Calculated properties

## AlNbO4 in F-43m, neutral Al vacancy, 24-atom cell
HSEsol results
theoretical largest eigenvalue gap in the neighborhood of the Fermi level: 5.152 eV
theoretical gap between the highest occupied and lowest unoccupied levels: 0.594 eV
total spin magnetic moment of the cell: 3 μB
largest local magnetic moment (spin contribution): 0.650 μB

## In₂Ga₂As₃Sb in #25, neutral Sb on the Ga site (next to 2 As and 2 Sb), cell size N_atoms = 32
CAM-B3LYP results
theoretical largest eigenvalue gap in the neighborhood of the Fermi level: 2.873 eV
theoretical gap between the highest occupied and lowest unoccupied levels: 2.873 eV
total spin magnetic moment of the cell: 0.000 μB
largest local magnetic moment (spin contribution): 0.000 μB

## Li2PbF6 in R3, Mn substituting for Li (site 1 of 2), 1 in 8
MS1 results
remark: doubtful: the run may have ended in a false, metastable or unconverged electronic or spin state
theoretical largest eigenvalue gap in the neighborhood of the Fermi level: 2.619 eV

## Cs₂TlTiCl₆ in #148, neutral vacancy on the Cl sublattice, cell size N_atoms = 30
r2SCAN50 results
remark: doubtful
theoretical largest eigenvalue gap in the neighborhood of the Fermi level: 3.695 eV

## InGa₂Al₃P₆ in #1
DFT-PBEsol results
theoretical largest eigenvalue gap in the neighborhood of the Fermi level: 1.484 eV
theoretical gap between the highest occupied and lowest unoccupied levels: 1.484 eV

## Ga₂AlSb₃ in #157
r2SCAN+rVV10 results
theoretical largest eigenvalue gap in the neighborhood of the Fermi level: 0.505 eV
theoretical gap between the highest occupied and lowest unoccupied levels: 0.505 eV

## zinc telluride (ZnTe) in #181, Se-for-Te substitution, 1 out of 12
DD-r2SCANH results
theoretical largest eigenvalue gap in the neighborhood of the Fermi level: 1.372 eV
theoretical gap between the highest occupied and lowest unoccupied levels: 1.372 eV
observed: undoped ZnTe (cubic, F-43m): band gap 2.26 eV (300 K)

## KBiS2 in P-3m1, neutral Bi vacancy, 36-atom cell
DFT-HSE06 results
theoretical largest eigenvalue gap in the neighborhood of the Fermi level: 1.792 eV
theoretical gap between the highest occupied and lowest unoccupied levels: 0.000 eV
largest local magnetic moment (spin contribution): 0.141 μB
observed: undoped KBiS2 (R-3m): band gap 1.55 eV (powder, diffuse reflectance)

## AgCuHgGeS₄ in #82, P-for-S substitution, 1 out of 16
DFT-HSE06 results
theoretical largest eigenvalue gap in the neighborhood of the Fermi level: 0.725 eV
theoretical gap between the highest occupied and lowest unoccupied levels: 0.000 eV

## Fr₃MnO₄ in #44, Cl-for-O substitution (6-fold site), 1 out of 16
DFT-r2SCAN results
theoretical largest eigenvalue gap in the neighborhood of the Fermi level: 1.741 eV
theoretical gap between the highest occupied and lowest unoccupied levels: 1.741 eV

## CaSn₂O₃ in #62
HSE06+D3(BJ) results
theoretical largest eigenvalue gap in the neighborhood of the Fermi level: 1.971 eV
theoretical gap between the highest occupied and lowest unoccupied levels: 1.971 eV

## Zr₄Sn₈S₁₁ClSe₁₂ in #156
DFT (LDA) results
remark: doubtful
theoretical largest eigenvalue gap in the neighborhood of the Fermi level: 0.267 eV

## In₆AlP₆Sb in #160
B1WC results
theoretical largest eigenvalue gap in the neighborhood of the Fermi level: 0.330 eV
theoretical gap between the highest occupied and lowest unoccupied levels: 0.330 eV

## Mg2Al2Se5 in P-3m1, Zn substituting for Al, 1 in 8
sX-LDA results
theoretical largest eigenvalue gap in the neighborhood of the Fermi level: 2.034 eV
theoretical gap between the highest occupied and lowest unoccupied levels: 0.000 eV

## Rb₂CdSbH in #11
r2SCAN+D3(BJ) results
theoretical largest eigenvalue gap in the neighborhood of the Fermi level: 1.770 eV
theoretical gap between the highest occupied and lowest unoccupied levels: 1.770 eV

## RbK₂Mn₂F₇ in #139, Fe-for-Mn substitution, 1 out of 4
SCAN+rVV10 results
remark: not the ground state
theoretical largest eigenvalue gap in the neighborhood of the Fermi level: 1.402 eV
theoretical gap between the highest occupied and lowest unoccupied levels: 1.402 eV